First-principles data

orthorhombic tantalum pentoxide [Pmmn] by DFT (r2SCAN) → cell volume per atom 13.8 A^3/atom [observed: Ta2O5 (Pmmm): volume 12.73 Å³/atom (diffraction)]
rhombohedral YSc3GaN5 [R3m] by DFT-PBEsol → cell volume per atom 11.4 A^3/atom
monoclinic AgCoV3O8 [Cm] by PBE+U → cell volume per atom 11.4 A^3/atom
orthorhombic InB7N8 [Amm2] by rev-vdW-DF2 → cell volume per atom 10.0 A^3/atom
rhombohedral lithium nitrate [R-3c], uniaxially strained by -0.5% along [11-20] by PBEsol+D3(BJ) → cell volume per atom 9.2 A^3/atom
monoclinic Pt8Ge3Si5 [Pm], -1% (001) biaxial strain by DFT-PBE → cell volume per atom 15.8 A^3/atom
HfZrO4 [P21/c] by MACE-MPA-0+D3(BJ) (machine-learned potential) → cell volume per atom 12.9 A^3/atom
B2 MgAu by DFT-PBE → cell volume per atom 18.0 A^3/atom [observed: volume 17.48 Å³/atom (diffraction)]
tetragonal Sr2TiNbO6 [P4/mmm], external pressure of 9 GPa by DFT-PBEsol → cell volume per atom 11.9 A^3/atom
rhombohedral bismuth arsenide [R3m] by PW91 → cell volume per atom 28.9 A^3/atom
L10 NiFe [P4/mmm] by WC → cell volume per atom 10.8 A^3/atom [observed: volume 11.49 Å³/atom (diffraction)]
trigonal Cu2ZnSnO4 [P-3m1], -1% (0001) biaxial strain by rigid-ion Morse (force field) → cell volume per atom 13.0 A^3/atom
tetragonal CuMnSb [I-4m2] by DFT-PBEsol → cell volume per atom 18.1 A^3/atom
Ta2TiVC4 [Pmmm], +0.8% biaxial strain in the (010) plane by PET-OMat-S (machine-learned potential) → cell volume per atom 10.7 A^3/atom
Zr3TiN4 [R-3m] by MACE-MPA-0 (machine-learned potential) → cell volume per atom 11.6 A^3/atom
rhombohedral TiCrC2 [R-3m], -0.75% (11-20) biaxial strain by PET-OMAD-S (machine-learned potential) → cell volume per atom 8.9 A^3/atom
SiGe3C4 [P-43m], -1.5% biaxial strain in the (111) plane by DFT (LDA) → cell volume per atom 11.0 A^3/atom
CoCu [P-6m2], +1% uniaxial strain along [11-20] by CHGNet 0.3.0 (machine-learned potential) → cell volume per atom 11.4 A^3/atom
monoclinic zirconium titanate [P21/m], external pressure of 5 GPa by DFT-PBE → cell volume per atom 10.7 A^3/atom
monoclinic Si5GeN8 [Pm] by DFT-PBE → cell volume per atom 10.9 A^3/atom
orthorhombic PbTiCSn [Pmm2] by DFT (LDA) → cell volume per atom 20.9 A^3/atom
monoclinic YAlSc8Ga2N12 [C2/m] by DFT (r2SCAN) → cell volume per atom 11.1 A^3/atom
hexagonal Al3Ir [P63/mmc] by DFT (r2SCAN) → cell volume per atom 14.3 A^3/atom
monoclinic In8N7Sb [Cm] by SevenNet-l3i5 (machine-learned potential) → cell volume per atom 18.1 A^3/atom
orthorhombic tritungsten carbide [Pnma], -2.4% (010) biaxial strain by DFT (LDA) → cell volume per atom 12.4 A^3/atom
orthorhombic Si3Ge2Sn [Imm2], -1.2% (001) biaxial strain by GFN1-xTB (tight binding) → cell volume per atom 24.0 A^3/atom
monoclinic SiGe5N8 [Pm], uniaxially strained by +1.5% along [001] by DFT (r2SCAN) → cell volume per atom 12.1 A^3/atom
tetragonal SiAl7 [P4/mmm] by PET-OMat-S (machine-learned potential) → cell volume per atom 16.2 A^3/atom
zinc oxide, -0.75% (0001) biaxial strain by MACE-MPA-0 (machine-learned potential) → cell volume per atom 12.3 A^3/atom [observed: unstrained ZnO (P63mc): volume 11.90 Å³/atom (293 K, diffraction)]
monoclinic InNbP2Cl2 [P2/m] by vdW-DF-C09 → cell volume per atom 21.4 A^3/atom
HfTi2Ni3Sn3 [Imm2], +1.6% uniaxial strain along [001] by DFT-PBE → cell volume per atom 18.2 A^3/atom
Pb2SiGe3 [Cm] by PET-OMat-S (machine-learned potential) → cell volume per atom 29.3 A^3/atom